PbBi2S4 [R-3m], -3% biaxial strain in the (0001) plane
functional: rev-vdW-DF2
volume: 25.4 Å3/atom
measured: unstrained PbBi2S4 (Pnma): volume = 25.03 Å³/atom (diffraction)